Simulation summary

At the DFT (PBE) level, ordered Ge₀.₈Sn₀.₂ (space group C2/m) (remark: doubtful) shows an electronic DOS in a window of about ±0.2 eV centered on the Fermi energy of 0.025 states/eV per atom.

At the vdW-DF-cx level, Ge₆SiC₅ (space group Cm) (at 8 GPa) shows an electronic DOS in a window of about ±0.4 eV centered on the Fermi energy of 0.180 states/eV per atom.

At the DFT (PBE) level, HgMg2Se3 (space group P-3m1) (on the lattice of PbMg2Se3) shows an average nearest-neighbor distance of 2.855 Å and an avg. NN distance at the Hg site (6 neighbors) of 2.960 Å.

According to SevenNet-0 (machine-learned potential), NiMo (space group P4/mmm) has a C11 of 359.5 GPa, a C12 of 171.0 GPa, a C13 of 211.3 GPa, a C33 of 316.1 GPa and a C44 of 78.82 GPa.

In experiments on unstrained SrNbO3 (Pnma), the volume is 13.07 Å³/atom (diffraction). At the DFT (PBEsol) level, cubic perovskite SrNbO₃ (space group Pm-3m) (-1.2% biaxial strain in the (001) plane) shows a volume per atom of 12.9 Å³/atom.

At the DFT (PBE) level, tetragonal lead(II) titanate (+1.6% uniaxial strain along [110]) shows a hole effective mass mh* harmonically averaged over directions of 0.488 m0.

In the lab, MgO (Fm-3m) shows a volume of 9.35 Å³/atom (300 K, diffraction). According to MACE-MPA-0 (machine-learned potential), wurtzite MgO (space group P63mc) has a volume per atom of 12.1 Å³/atom.

At the DFT (PBE) level, ordered Al₀.₇₅In₀.₂₅ (space group Pm-3m) (+0.75% biaxial strain in the (111) plane) shows an electronic DOS in a window of about ±0.2 eV centered on the Fermi energy of 0.467 states/eV per atom, an average Fermi velocity of 11.97 10⁵ m/s, an energy relative to the unstrained structure of 0.699 meV atom⁻¹ and an average in-plane stress (σxx + σyy)/2 (tensile > 0) of 0.434 GPa.

According to HSE06@PBE, Zn2SSe (space group P3m1) (-4.5% biaxial strain in the (0001) plane, other dimensions held) has a theoretical minimum direct band gap of 2.751 eV.

Measurements on Rb (Im-3m) find a volume of 88.23 Å³/atom (77 K, diffraction). According to rev-vdW-DF2, elemental rubidium (space group Im-3m) has a volume per atom of 85.3 Å³/atom.

At the DFT (PBEsol) level, SrPdGa₃ (space group Cmcm) (+2% uniaxial strain along [100]) shows an electronic DOS in a window of about ±0.2 eV centered on the Fermi energy of 0.302 states/eV per atom, an energy relative to the unstrained structure of 2.206 meV atom⁻¹ and a uniaxial stress (+ tensile, − compressive) of 1.613 GPa.

According to DFT-LDA, SnMoCl₄ (space group P2/m) has an electronic DOS in a window of about ±0.2 eV centered on the Fermi energy of 0.599 states/eV per atom, a DOS spin polarization near EF of -17.06 % and a maximum site-projected spin moment of 1.091 μ_B.

According to MACE-MPA-0 (machine-learned potential), SnGe₄Si (space group P3m1) (-2.25% biaxial strain in the (11-20) plane, other dimensions held) has a frequency of the lowest Γ-point optical mode (negative values denote imaginary frequencies) of 50.40 1/cm.

As measured, KCl (Fm-3m) has a band gap of 8.7 eV (rock salt, mostly low-temperature values). At the HSE06@PBE level, B1 muriate of potash shows a theoretical minimum direct band gap of 6.331 eV.

According to DFT (PBE), Sr₂CaO₃ (space group P-3m1) (+1.2% biaxial strain in the (0001) plane) has a static k value of 21.0.

According to GFN1-xTB (tight binding), Al4As3Sb (space group R3m) (at 8 GPa) (remark: without LO-TO splitting) has a highest phonon wavenumber at q = 0 (without LO–TO splitting) of 478 1/cm.